crystal, space group, case, functional, remark, result, measured
AuAgI2, R3m, -, PBEsol, -, formation energy per atom -0.2 eV/atom, -
Fe2PtCo, I4/mmm, -, PET-OMat-S (machine-learned potential), -, minimum optical phonon frequency ω_min at the Γ point (imaginary modes negative) 148.9 cm⁻¹, -
Al4As3Bi, P3m1, -, PBE+D3, -, formation energy per atom -0.3 eV/atom, -
Hf2Au, I4/mmm, -, PET-OMat-S (machine-learned potential), -, atomic volume 21 Å^3/atom, volume = 20.19 Å³/atom (diffraction)
AgGaSn2O6, R3, -, SevenNet-0 (machine-learned potential), -, bulk modulus B 139 GPa, -
HfSn2SiO8, Pmmm, -, SevenNet-l3i5 (machine-learned potential), -, atomic volume 12 Å^3/atom, -
B2 CoFe, Pm-3m, -, PBE, -, net magnetic moment μ 2.2 μ_B/atom, "saturation moment per atom = 2.5 μB (ordered CsCl type, 298 K, atomically ordered, approximate value)"
Mo4IrPt2Ag, Pmm2, -, r²SCAN, -, density of states N(E) averaged over approximately EF ± 0.2 eV 0.621 states/eV per atom, -
La2BiAlO6, P-6m2, -, r²SCAN, doubtful, average electron effective mass 2.89 m₀, -
Y6ScInN8, C2/m, [001] axis strained uniaxially by +1.2%, LDA, -, E_strained − E_unstrained 1.683 meV/atom; stress along the uniaxial loading direction (positive for tension) 3.455 GPa, -
HfSnSe4, -, "freestanding sheet, uniaxial Δa/a0 = +2% at fixed transverse dimensions, with a the shortest lattice vector", LDA, -, WF 6.3 eV, -
HfO2 (hafnium(IV) oxide), P42/nmc, -, r²SCAN, -, cell parameter a 3.577 Å; lattice constant c 5.202 Å; theoretical density 10.50 g/cm³; average nearest-neighbor distance ⟨dNN⟩ 2.059 Å, HfO2 (phase not stated): density = 10 g/cm³
TiZr2S6, -, "freestanding sheet, uniaxial strain of +2.4% in the sheet plane, transverse to the shortest primitive vector, no Poisson relaxation", PBE, -, CBM depth below vacuum 5.5 eV, -
Sb2AsPS8, -, freestanding sheet, r²SCAN, -, harmonic mean of the directional hole effective masses 0.254 m₀, -
BaMgC2O6, R-3c, at 16 GPa, PBE, -, relative volume change -16.01 %, -
Ag2HgSiTe4, I-42m, -, PBE+D3, -, atomic volume 31 Å^3/atom, -
RuCo7, P4/mmm, -, SevenNet-l3i5 (machine-learned potential), without LO-TO splitting, top zone-centre optical mode 270 cm⁻¹, -
Sr2HfTiO6, Pmm2, -, SevenNet-l3i5 (machine-learned potential), -, atomic volume 13 Å^3/atom, -
2H-SnS2, P-3m1, -1% uniaxial strain along [1-100], PBEsol+D3, -, E_strained − E_unstrained 0.822 meV/atom; stress along the uniaxial loading direction (positive for tension) -1.220 GPa, -
CdZnO2, P3m1, -, PBE, -, C44 20.91 GPa; ν (Hill average) 0.383; longitudinal wave velocity of the polycrystalline aggregate 4.801 km s⁻¹; transverse wave speed cT in a polycrystalline solid 2.090 km s⁻¹; Debye temperature (elastic) 288.3 K, -
MoNi4, I4/m, -, LDA, -, density of states N(E) averaged over approximately EF ± 0.2 eV 1.013 states/eV per atom, -
Hf3ZrO8, Pmm2, (100) plane strained biaxially by +1.2%, MACE-MPA-0 (machine-learned potential), -, atomic volume 12 Å^3/atom, -
Li2FeSi2O6, C2/c, -, PBE+U, -, cell parameter a 5.913 Å; b-axis length 9.762 Å; lattice constant c 9.274 Å; conventional unit cell angle β 90.70 °, -
WTeMoO9, P-3m1, ordered P-3m1 structure with 100% unlike-atom pairs, optB86b-vdW, doubtful, harmonic mean of the directional hole effective masses 1.532 m₀, -
CoCu3, Pmmm, (001) plane strained biaxially by +1%, PBEsol, -, net magnetic moment μ 0.4 μ_B/atom, -
pyrite-type tin(IV) oxide, Pa-3, -, rigid-ion Morse (force field), -, bulk modulus B 230 GPa, "bulk modulus = 307 GPa (powder, diamond-anvil X-ray diffraction)"
MoSnS2Se2, -, freestanding sheet, rev-vdW-DF2, -, density of states N(E) averaged over approximately EF ± 0.2 eV 0.576 states/eV per atom, -
MgCo2O4 (magnesium cobaltite), Pmmn, (100) plane strained biaxially by -2.4%, r²SCAN, -, longest Mg bond length in the first coordination shell 2.148 Å; strain along the (100) plane normal 1.267 %, -
LaTiO3 (lanthanum titanium trioxide), P3m1, -, LDA, -, net magnetic moment μ 0.2 μ_B/atom, "LaTiO3 (phase not stated): saturation moment per atom = 0.0014 μB (4.2 K, weak ferromagnet)"
AgGaSeTe, P4mm, -, PBEsol, -, atomic volume 21 Å^3/atom, -
Ga4Al3As7, Cm, Cm order with 52% unlike pairs, r²SCAN, -, formation energy per atom -0.5 eV/atom, -
AlBN2, P3m1, at 20 GPa, MACE-MPA-0 (machine-learned potential), -, atomic volume 8 Å^3/atom, -